Calculated properties

DFT (r2SCAN) predicts that rock salt strontium monosulfide (at 4.5 GPa) has a volume of 25.7 Å³/atom. Measurements on SrS (Fm-3m) at ambient pressure find a volume of 27.14 Å³/atom (diffraction).
PBE+D3(BJ) gives rhombohedral Ga₂B₃N₄As (space group R3m) a volume of 9.5 Å³/atom.
SevenNet-0 (machine-learned potential) gives orthorhombic LiLaCdAs₂ (space group Pmmm) (at 5 GPa) (remark: doubtful: it relaxed to a cell whose proportions differ from the given one's by over 8%) a volume of 20.9 Å³/atom.
PBE+U gives monoclinic RbAg₇Co₂O₆ (space group C2/m) a volume of 16.2 Å³/atom.